{"compound": "TaHf2C2N", "space_group": "P3m1", "method": "r2SCAN", "length of lattice vector a [Å]": 3.222, "length of lattice vector c [Å]": 7.863}
{"compound": "Al2Rh3Fe", "space_group": "P4/mmm", "method": "r2SCAN", "length of lattice vector a [Å]": 2.977, "length of lattice vector c [Å]": 8.985}
{"compound": "bismuth oxyselenide (Bi2O2Se)", "space_group": "I4/mmm", "system": "substitutional Ga on the Bi site, 1 out of 10", "method": "r2SCAN", "length of lattice vector a [Å]": 3.877, "length of lattice vector c [Å]": 12.30, "average distance from the dopant site to its 4 nearest neighbors [Å]": 1.895, "volumetric strain based on volume per atom [%]": -0.651}
{"compound": "Mn2Fe3Pt2Ni3", "space_group": "P4mm", "system": "Au substituting for Ni (site 2 of 3), 16.7% Au", "method": "r2SCAN", "remark": "not the ground state", "length of lattice vector a [Å]": 2.727, "length of lattice vector c [Å]": 17.74, "average distance from the dopant site to its 12 nearest neighbors [Å]": 2.687, "volumetric strain based on volume per atom [%]": 2.639}
{"compound": "Pd2Au2Ag3", "space_group": "C2/m", "method": "r2SCAN", "length of lattice vector a [Å]": 9.026, "b [Å]": 4.078, "length of lattice vector c [Å]": 6.374, "mass density [g cm⁻³]": 13.31, "mean nearest-neighbor separation [Å]": 2.822, "cell angle beta (conventional cell) [degrees]": 98.32}
{"compound": "Au3Mn", "system": "(100)-oriented slab, ca. 8 Å thick", "method": "PBEsol", "length of lattice vector a [Å]": 4.012, "b [Å]": 8.103, "mean nearest-neighbor separation [Å]": 2.792, "thickness between the outermost atoms [Å]": 6.006}
{"compound": "TiTaV2O6", "space_group": "R3", "method": "r2SCAN", "length of lattice vector a [Å]": 5.130, "length of lattice vector c [Å]": 14.23}
{"compound": "GaIn7Te4Se4", "space_group": "Pm", "system": "substitutional S on the Se site (site 2 of 4), 12.5% S-doped", "method": "r²SCAN+D3(BJ)", "length of lattice vector a [Å]": 7.162, "b [Å]": 4.131, "length of lattice vector c [Å]": 17.28, "average distance from the dopant site to its 3 nearest neighbors [Å]": 2.514, "volumetric strain based on volume per atom [%]": -0.599}
{"compound": "Pd2Au3Cu", "space_group": "C2/m", "method": "r2SCAN", "length of lattice vector a [Å]": 4.077, "b [Å]": 12.24, "length of lattice vector c [Å]": 7.528}
{"compound": "SnFe3C", "space_group": "Pm-3m", "method": "PBEsol", "length of lattice vector a [Å]": 3.782, "measured": "a = 3.85 Å (fcc ordered ternary carbide, X-ray diffraction)"}
{"compound": "TiZr2HfS8", "space_group": "P1", "system": "substitutional Br on the S site (site 8 of 8), 1 out of 16", "method": "r²SCAN+D3(BJ)", "length of lattice vector a [Å]": 3.597, "b [Å]": 6.227, "length of lattice vector c [Å]": 12.28, "average distance from the dopant site to its 3 nearest neighbors [Å]": 2.769, "volumetric strain based on volume per atom [%]": 0.608}
{"compound": "SnAu8Ca2", "space_group": "P-1", "method": "PBEsol", "length of lattice vector a [Å]": 4.968, "b [Å]": 5.662, "length of lattice vector c [Å]": 8.420}
{"compound": "ZnNi3Ta2", "space_group": "P63/mmc", "method": "r2SCAN", "length of lattice vector a [Å]": 4.850, "length of lattice vector c [Å]": 7.682}
{"compound": "BiLa2O2", "space_group": "I4/mmm", "method": "r2SCAN", "length of lattice vector a [Å]": 4.078, "length of lattice vector c [Å]": 14.23, "measured": "a = 4.084 Å (powder)"}
{"compound": "Ba2LaNbO6", "space_group": "C2/m", "system": "S substituting for O (5-fold site), 1 in 24", "method": "HSE06", "length of lattice vector a [Å]": 10.63, "b [Å]": 6.062, "length of lattice vector c [Å]": 6.138, "average nearest-neighbor distance at the doped site [Å]": 2.495, "volumetric strain based on volume per atom [%]": 2.896}
{"compound": "IrCdRbCl6", "space_group": "P312", "method": "HSE06", "length of lattice vector a [Å]": 6.571, "length of lattice vector c [Å]": 7.300, "mass density [g cm⁻³]": 3.667, "mean nearest-neighbor separation [Å]": 2.490, "shortest nearest-neighbor distance [Å]": 2.348}
{"compound": "W3TaSe6Te2", "space_group": "Pmm2", "system": "substitutional Bi on the Se site (site 1 of 3), 8.33% Bi-doped", "method": "r²SCAN+D3(BJ)", "length of lattice vector a [Å]": 3.415, "b [Å]": 13.32, "length of lattice vector c [Å]": 5.926, "average distance from the dopant site to its 3 nearest neighbors [Å]": 2.845, "volumetric strain based on volume per atom [%]": 1.344}
{"compound": "TaTiC", "space_group": "R3m", "system": "substitutional Sc on the Ta site (site 1 of 2), 1 out of 8", "method": "r2SCAN", "length of lattice vector a [Å]": 6.140, "length of lattice vector c [Å]": 15.06, "average distance from the dopant site to its 3 nearest neighbors [Å]": 2.262, "volumetric strain based on volume per atom [%]": 1.431}
{"compound": "ZrNb2N", "space_group": "P4/nmm", "method": "r2SCAN", "length of lattice vector a [Å]": 3.313, "length of lattice vector c [Å]": 11.21, "mass density [g cm⁻³]": 7.857, "mean nearest-neighbor separation [Å]": 2.321, "shortest nearest-neighbor distance [Å]": 2.133}
{"compound": "Al3In3NP5", "space_group": "P3m1", "system": "substitutional Ga on the Al site (site 1 of 3), 1 out of 9", "method": "r2SCAN", "length of lattice vector a [Å]": 3.911, "length of lattice vector c [Å]": 19.27, "average distance from the dopant site to its 4 nearest neighbors [Å]": 2.380, "volumetric strain based on volume per atom [%]": -0.044}
{"compound": "ScZrTiAl", "space_group": "P4/nmm", "method": "r2SCAN", "length of lattice vector a [Å]": 4.196, "length of lattice vector c [Å]": 8.936}
{"compound": "MnAuK2Br6", "space_group": "P-1", "method": "PBEsol", "length of lattice vector a [Å]": 7.001, "b [Å]": 7.007, "length of lattice vector c [Å]": 7.957}
{"compound": "barium trisulfide (BaS3)", "space_group": "Aea2", "system": "substitutional Bi on the S site (5-fold site), 1 out of 24", "method": "HSE06", "length of lattice vector a [Å]": 7.257, "b [Å]": 8.373, "length of lattice vector c [Å]": 7.737, "average distance from the dopant site to its 2 nearest neighbors [Å]": 2.490, "volumetric strain based on volume per atom [%]": 1.653}
{"compound": "dimagnesium silicate (Mg2SiO4)", "space_group": "Cmc21", "system": "substitutional Pd on the Mg site (4-fold site), 1 out of 12", "method": "HSE06", "length of lattice vector a [Å]": 2.760, "b [Å]": 9.392, "length of lattice vector c [Å]": 9.494, "average distance from the dopant site to its 4 nearest neighbors [Å]": 2.012, "volumetric strain based on volume per atom [%]": 1.681}
{"compound": "CoTiGeSi", "space_group": "Pmn21", "method": "r2SCAN", "length of lattice vector a [Å]": 3.786, "b [Å]": 5.705, "length of lattice vector c [Å]": 4.959, "mass density [g cm⁻³]": 6.434, "mean nearest-neighbor separation [Å]": 2.399, "shortest nearest-neighbor distance [Å]": 2.309}
{"compound": "MgZr6Al", "space_group": "P4/mmm", "system": "Ga substituting for Al, 1 in 4", "method": "r2SCAN", "length of lattice vector a [Å]": 4.430, "length of lattice vector c [Å]": 8.820, "average distance from the dopant site to its 12 nearest neighbors [Å]": 3.093, "volumetric strain based on volume per atom [%]": -0.286}
{"compound": "thortveitite-type indium pyrosilicate", "system": "substitutional Ti on the Si site, 1 out of 6", "method": "r2SCAN", "length of lattice vector a [Å]": 6.615, "b [Å]": 8.702, "length of lattice vector c [Å]": 4.800, "average distance from the dopant site to its 4 nearest neighbors [Å]": 1.804, "volumetric strain based on volume per atom [%]": 2.271}
{"compound": "NbFr2SeBr5", "space_group": "I4mm", "method": "HSE06", "length of lattice vector a [Å]": 7.826, "length of lattice vector c [Å]": 11.35, "mass density [g cm⁻³]": 4.863, "mean nearest-neighbor separation [Å]": 2.837, "shortest nearest-neighbor distance [Å]": 2.305}
{"compound": "beta-trisilicon tetranitride", "space_group": "P63/m", "system": "substitutional Pt on the Si site, 1 out of 18", "method": "HSE06", "length of lattice vector a [Å]": 7.563, "length of lattice vector c [Å]": 2.912, "average distance from the dopant site to its 4 nearest neighbors [Å]": 1.986, "volumetric strain based on volume per atom [%]": 1.282}
{"compound": "PdScP", "space_group": "P31m", "system": "substitutional Ag on the Pd site, 1 out of 9", "method": "r2SCAN", "length of lattice vector a [Å]": 6.605, "length of lattice vector c [Å]": 3.801, "average distance from the dopant site to its 12 nearest neighbors [Å]": 2.856, "volumetric strain based on volume per atom [%]": 0.679}
{"compound": "GaIn3P2Sb2", "space_group": "P1", "system": "substitutional Zn on the Ga site, 1 out of 4", "method": "r2SCAN", "length of lattice vector a [Å]": 4.237, "b [Å]": 7.508, "length of lattice vector c [Å]": 7.573, "average distance from the dopant site to its 4 nearest neighbors [Å]": 2.554, "volumetric strain based on volume per atom [%]": -0.651}
{"compound": "Pt6Y2P", "space_group": "C2/m", "method": "r2SCAN", "length of lattice vector a [Å]": 9.665, "b [Å]": 5.590, "length of lattice vector c [Å]": 6.006, "cell angle beta (conventional cell) [degrees]": 103.5}